Computed values

At the GGA-PBEsol level, face-centered cubic Ni shows a second-order elastic constant C<sub>12</sub> of 183.6 GPa, a second-order elastic constant C<sub>44</sub> of 148.2 GPa, a largest atomic spin magnetic moment of 0.605 μ_B, a Poisson's ratio (Voigt–Reuss–Hill average) of 0.296, a polycrystalline longitudinal elastic wave velocity v<sub>l</sub> of 6.287 km s⁻¹ and an aggregate shear-wave velocity V<sub>S</sub> of 3.383 km s⁻¹. When Ni (Fm-3m) is measured, the C12 is 147 GPa (fcc, single crystal), the C44 is 125 GPa (single crystal, 300 K), the ordered moment is 0.6 μB (fcc, for Ni, 0 K, neutron diffraction), the Poisson's ratio is 0.306 (hard temper), the longitudinal speed of sound is 6.04 km/s (polycrystal, 295 K) and the transverse speed of sound is 3000 m/s, or 3 km/s (298 K).